{"formula": "KCu4Se3", "sg": "P4/mmm", "xc": "PBE", "volume per atom [Å3/atom]": 20.2}
{"formula": "niobium aluminum nitride Nb₄AlN₅", "sg": "C2/m", "xc": "PBE", "volume per atom [Å3/atom]": 10.4}
{"formula": "Pb₂SSe", "sg": "R3̄m", "case": "at 4.5 GPa", "xc": "PBEsol", "volume per atom [Å3/atom]": 25.2}
{"formula": "GeSiO₄", "sg": "Cmmm", "case": "+2.4% uniaxial strain along [001]", "xc": "rigid-ion Morse (force field)", "volume per atom [Å3/atom]": 8.9}
{"formula": "Zr₇P₄O₈", "sg": "P1̄", "case": "+0.5% uniaxial strain along [010]", "xc": "PBEsol", "volume per atom [Å3/atom]": 15.8}
{"formula": "SnCdGe₂O₇", "sg": "C2", "case": "-0.8% biaxial strain in the (001) plane", "xc": "PBEsol", "volume per atom [Å3/atom]": 12.9}
{"formula": "Ga₃InSe₂S₂", "sg": "P3m1", "case": "-2.25% biaxial strain in the (0001) plane", "xc": "PBE+D3(BJ)", "volume per atom [Å3/atom]": 23.5}
{"formula": "CaAs₂O₆", "sg": "P3̄1m", "xc": "PBE", "volume per atom [Å3/atom]": 12.0}
{"formula": "BiTaO4", "sg": "Cmmm", "xc": "MACE-MPA-0 (machine-learned potential)", "volume per atom [Å3/atom]": 14.6, "measured": "BiTaO4 (Pnna): volume = 13.72 Å³/atom (diffraction)"}
{"formula": "magnesium zinc oxide Mg₃Zn₅O₈", "sg": "Cm", "case": "-1.5% uniaxial strain along [100]", "xc": "PET-OMat-S+D3(BJ) (machine-learned potential)", "volume per atom [Å3/atom]": 12.0}
{"formula": "AlB2-type HfB₂", "sg": "P6/mmm", "xc": "PBE", "volume per atom [Å3/atom]": 10.0, "measured": "volume = 9.90 Å³/atom (diffraction)"}
{"formula": "Sn₂Si₅Ge", "sg": "P3m1", "case": "-1% uniaxial strain along [11-20]", "xc": "PBE", "volume per atom [Å3/atom]": 24.3}